When beta-Ga2O3 [C2/m] is calculated with hybrid DFT (HSE06), the volume is 11 Å3/atom. In the lab, it shows a volume of 10.44 Å³/atom (273 K, diffraction).
We ran r2SCAN+rVV10 on Y5In2O2 [Imma] and found that its volume is 23 Å3/atom.
We ran DFT (r2SCAN) on Ag16F56Ga7InMg8 [No. 12] and found that its volume is 13 Å3/atom.
We ran DFT (r2SCAN) on TmRhSb [Pnma] and found that its volume is 21 Å3/atom.
When Sn3Zr5 [No. 193] is calculated with r2SCAN+rVV10, the volume is 23 Å3/atom.
When HgP [No. 166] is calculated with rev-vdW-DF2, the volume is 24 Å3/atom.
We ran DFT (r2SCAN) on CuIrZr [No. 74] and found that its volume is 16 Å3/atom.
When spinel Co2GeO4 is calculated with r2SCAN+U, the volume is 10 Å3/atom.
When chalcopyrite As2BeSi is calculated with r2SCAN+rVV10, the volume is 19 Å3/atom.
When AgTe5 [No. 63] is calculated with r2SCAN+rVV10, the volume is 29 Å3/atom.
When CaF6Pd [No. 148] is calculated with PBE0, the volume is 16 Å3/atom. When it is measured, the volume is 14.18 Å³/atom (diffraction).
We ran DFT (r2SCAN) on Nb2Mo2C3 [C2/m] and found that its volume is 12 Å3/atom.
When MgTiMo(PO4)3 [R3c] is calculated with r2SCAN+U, the volume is 12 Å3/atom.
When LaAc4Pt4 [C2/m] is calculated with DFT (r2SCAN), the volume is 33 Å3/atom.
When Pm3Si5 [No. 43] is calculated with DFT (r2SCAN), the volume is 22 Å3/atom.
We ran DFT (r2SCAN) on BaCa2O3 [P-3m1] and found that its volume is 16 Å3/atom.
We ran r2SCANh on Mg8Hg7PbSi16As32 [I-4] and found that its volume is 24 Å3/atom.
We ran DFT (r2SCAN) on Ba7MnO48Ru16 [No. 157] and found that its volume is 15 Å3/atom.
When Zr4V4Ni3Ru [Amm2] is calculated with DFT (r2SCAN), the volume is 16 Å3/atom.
When AgBi5Nb4O18 [No. 8] is calculated with r2SCAN+D4, the volume is 13 Å3/atom.
We ran DFT (r2SCAN) on Al8IrY2 [No. 123] and found that its volume is 18 Å3/atom.
When Ba2HfO6Ti [No. 225] (spin polarization neglected) is calculated with r2SCANh, the volume is 14 Å3/atom.
We ran r2SCAN+rVV10 on In2Pt2Sc [No. 164] and found that its volume is 20 Å3/atom.
When B2V3 [No. 127] is calculated with DFT (r2SCAN), the volume is 10 Å3/atom. Experimentally, it has a volume of 10.02 Å³/atom (diffraction).